Simulation summary

CuBC₄N₄ [#215], biaxially strained by +2.4% in the (111) plane, cell otherwise fixed | HISS | calculated band gap: 5.42 eV
LaAuS₂ (lanthanum gold sulfide) [#11], ε_[100] = +3.6%, uniaxial | LDA (VWN) | calculated band gap: 1.33 eV
CsRbLi₂Se₂ (cesium rubidium lithium selenide) [#99], constrained to the CsRbLi₂S₂ lattice | GW (G0W0@HSE06) | calculated band gap: 4.44 eV
BeCaSnSiP4 [I-4] | HSE | calculated band gap: 1.80 eV
Al3BN2P2 [P-4m2], at 4 GPa | PBE0-1/3 | calculated band gap: 2.29 eV
Mo₃S₂SeTe₃ [#8] | r2SCAN+D3(BJ) | calculated band gap: 0.79 eV
Pb₃SnO₆ (lead tin oxide) [#148], +2% uniaxial deformation along [112̄0], cell otherwise fixed | RS-DDH | calculated band gap: 1.70 eV
Mo2Ru3Ni [P3m1], +2.25% shear strain between [11-20] and [1-100] | HISS | calculated band gap: 0.00 eV
Y6As2PSb3 [C2/m] | HSE | calculated band gap: 0.00 eV
HfMoP [P-62m], on the lattice of HfTiP | BEEF-vdW | calculated band gap: 0.00 eV
L21 HfAu₂In | HSE | calculated band gap: 0.00 eV
Zr-Zn-Ga compound ZrZnGa₂ [#123] | GGA-PBEsol | calculated band gap: 0.00 eV
fluorite ThO₂, ε_[111] = -2.25%, uniaxial | HSE | calculated band gap: 6.15 eV; vs expt.: unstrained ThO2 (fluorite (cubic), Fm-3m): band gap 5.4 eV (single crystal, spectroscopic ellipsometry)
AlGa₄N₅ (aluminum gallium nitride) [#87] | DFT-LDA | calculated band gap: 1.02 eV; vs expt.: Al0.2Ga0.8N (alloy, P63mc): optical gap 3.88 eV (film, n-type, on sapphire, from transmission cut-off near 320 nm, nominal composition, optical transmission)
SrGeP₂ [#122] | DSH | calculated band gap: 1.46 eV
Cs₂SiH₆ [#225] | HSE | calculated band gap: 3.38 eV